Calculated properties

Q: What does DFT-PBEsol give for the Pt-Co-Ni compound Pt4CoNi (#129)?
A: The lattice parameter a is 2.705 Å, the cell length c is 22.35 Å, the density is 18.24 g/cm^3, the ⟨dNN⟩ is 2.596 Å and the mean Pt–neighbor distance (12 nearest neighbors) is 2.708 Å.

Q: What does DFT-PBEsol give for CeCuOS (#129)?
A: The lattice parameter a is 3.837 Å, the cell length c is 8.324 Å, the density is 6.822 g/cm^3, the ⟨dNN⟩ is 2.339 Å and the mean Cu–neighbor distance (4 nearest neighbors) is 2.375 Å.
As measured, it has a = 3.923, c = 8.348 Å (diffraction).

Task: estimate the DFT-r2SCAN result for the La-Ni-In compound LaNi2In (#51).
Answer: lattice parameter a 5.271 Å, cell length b 4.100 Å, cell length c 7.159 Å, density 7.967 g/cm^3, ⟨dNN⟩ 2.610 Å and mean In–neighbor distance (4 nearest neighbors) 2.688 Å

Q: What does HSE06+D3 give for AlGaSe2Te (#160)?
A: The lattice parameter a is 3.841 Å, the cell length c is 29.48 Å, the density is 5.057 g/cm^3, the ⟨dNN⟩ is 2.505 Å and the mean Al–neighbor distance (6 nearest neighbors) is 2.654 Å.

Task: estimate the DFT-r2SCAN result for palladium boride (Pd2B) (#58).
Answer: lattice parameter a 4.697 Å, cell length b 5.152 Å, cell length c 3.146 Å, density 9.758 g/cm^3, ⟨dNN⟩ 2.110 Å and mean Pd–neighbor distance (3 nearest neighbors) 2.119 Å
In the lab, Pd2B (Pnnm) shows a = 4.692, b = 5.127, c = 3.11 Å (diffraction, on the paper's own axes) and a density of 9.93 g/cm³ (anti-CaCl2 type, calculated from lattice constants, X-ray).

Task: estimate the DFT-r2SCAN result for the Ba-La-Co compound BaLa2Co (#160).
Answer: lattice parameter a 4.150 Å, cell length c 30.00 Å, density 5.277 g/cm^3, ⟨dNN⟩ 3.123 Å and mean Co–neighbor distance (6 nearest neighbors) 2.784 Å

Q: What does r2SCAN+D3(BJ) give for a freestanding sheet of hafnium bismuth telluride (HfBiTe)?
A: The lattice parameter a is 3.755 Å, the ⟨dNN⟩ is 2.907 Å and the vertical distance between the top and bottom atoms is 3.994 Å.

Q: What does DFT-PBEsol give for Bi2PSbSn2Zn2 (#1)?
A: The lattice parameter a is 6.190 Å, the cell length b is 6.231 Å, the cell length c is 7.572 Å, the density is 6.516 g/cm^3, the ⟨dNN⟩ is 2.525 Å and the mean Sn–neighbor distance (4 nearest neighbors) is 2.803 Å.